Ba3Fe2O5Br2 (I213): theory against experiment

Volume
- calculated, r²SCAN+U+rVV10: 21.13 Å³/atom
- calculated, r²SCAN+U: 21.44 Å³/atom
- calculated, r²SCAN+rVV10: 21.06 Å³/atom
- measured: 20.86 Å³/atom (diffraction)